First-principles data

As measured, C4H5N2O3P (P21/c) at ambient pressure has a volume of 10.90 Å³/atom (293 K, diffraction).
Task: estimate the PET-MAD-S 1.6+D3(BJ) (machine-learned potential) result for C₄H₅N₂O₃P (P2₁/c, #14) (under an applied pressure of 4 GPa).
Answer: volume 8.5 Å³ per atom